Simulation summary

CdTlAs (space group Pnma) | DFT-r2SCAN | bulk modulus 45 GPa
tetragonal Fe₄MnSiB₂ (space group I4/mcm, No. 140) | DFT-r2SCAN | bulk modulus 206 GPa
orthorhombic PtPdNa₄Te₄ (space group Pmc2₁, No. 26) | r²SCAN+rVV10 | bulk modulus 30 GPa
rhombohedral Ba₁₁Fe₆O₃₈As₈ (space group R3̄m, No. 166) | r²SCAN+U | bulk modulus 65 GPa
tetragonal Ni₃MoTi₄ (space group P4/mmm, No. 123) | DFT-r2SCAN | bulk modulus 167 GPa
orthorhombic Bi₂Te₃ (space group Immm, No. 71) | r²SCAN+rVV10 | bulk modulus 29 GPa; vs observed: Bi2Te3 (R-3m): bulk modulus 37.4 GPa (at room temperature)
tetragonal Mn₄ScC₃ (space group P4/mmm, No. 123) | DFT-r2SCAN | bulk modulus 160 GPa
orthorhombic VYSi (space group Pnma, No. 62) | DFT-r2SCAN | bulk modulus 94 GPa
Mn3IrB (space group Pm-3m) | DFT-r2SCAN | bulk modulus 129 GPa
cristobalite-type PON (space group I2₁2₁2₁, No. 24) | DFT-r2SCAN | bulk modulus 58 GPa; vs observed: PON (cristobalite-type, I-42d): bulk modulus 59.8 GPa (single crystal, 298 K, fourth-order Birch-Murnaghan fit to 55 GPa, single-crystal X-ray diffraction)
Cu5MgO8 (space group I-4m2) | r²SCAN+U | bulk modulus 175 GPa
tetragonal GaMn₆Ge (space group I4̄m2, No. 119) | DFT-PBEsol | bulk modulus 163 GPa
orthorhombic Al₂SrSiO₃N₂ (space group P2₁2₁2₁, No. 19) | DFT-r2SCAN | bulk modulus 126 GPa
trigonal Bi₄Cd₂Mg₃Ba (space group P3̄m1, No. 164) | r²SCAN+rVV10 | bulk modulus 40 GPa
rhombohedral MoBe₃ZnN₄ (space group R3m, No. 160) | DFT-r2SCAN | bulk modulus 240 GPa
rhombohedral Fe₉Hf₂Th (space group R3m, No. 160) | DFT-r2SCAN | bulk modulus 134 GPa
Ca3N2 (space group C2/m) | DFT-r2SCAN | bulk modulus 75 GPa
Ti4CrC5 (space group I4/m) | DFT-r2SCAN | bulk modulus 257 GPa
rhombohedral TiGeO₃ (space group R3̄, No. 148) | r²SCAN+U+rVV10 | bulk modulus 49 GPa
tetragonal Al₆Fe₃MoSi₂ (space group P4/nmm, No. 129) | DFT-r2SCAN | bulk modulus 143 GPa
beta-ReO₂ | r²SCAN+rVV10 | bulk modulus 299 GPa
MnFeF5 (space group P21/c) | r²SCAN+U | bulk modulus 57 GPa
monoclinic Mn₅MoC₃ (space group Cm, No. 8) | DFT-PBEsol | bulk modulus 249 GPa
beta-HgS (space group F4̄3m, No. 216) | r²SCAN+rVV10 | bulk modulus 62 GPa; vs observed: HgS (cinnabar): bulk modulus 19.4 GPa (isothermal, powder XRD)
monoclinic V₄In₂MnCu₂O₁₆ (space group C2/m, No. 12) | r²SCAN+U | bulk modulus 111 GPa
CrMoO3 (space group P2/c) | r²SCAN+U | bulk modulus 208 GPa
rhombohedral WV₈Ge (space group R3̄m, No. 166), nonmagnetic calculation | DFT-r2SCAN | bulk modulus 205 GPa
In5Sb6 (space group P-3m1) | r²SCAN+rVV10 | bulk modulus 44 GPa
monoclinic Zr₄Y₂O₁₁ (space group Cm, No. 8) | DFT-r2SCAN | bulk modulus 208 GPa
cubic VMg₃O₄ (space group Pm3̄m, No. 221) | r²SCAN+U | bulk modulus 172 GPa
cubic Pt₃U (space group Pm3̄m, No. 221) | DFT-r2SCAN | bulk modulus 200 GPa; vs observed: Pt3U (P63/mmc): bulk modulus 209 GPa
orthorhombic OsPaY (space group Pnma, No. 62) | DFT-r2SCAN | bulk modulus 107 GPa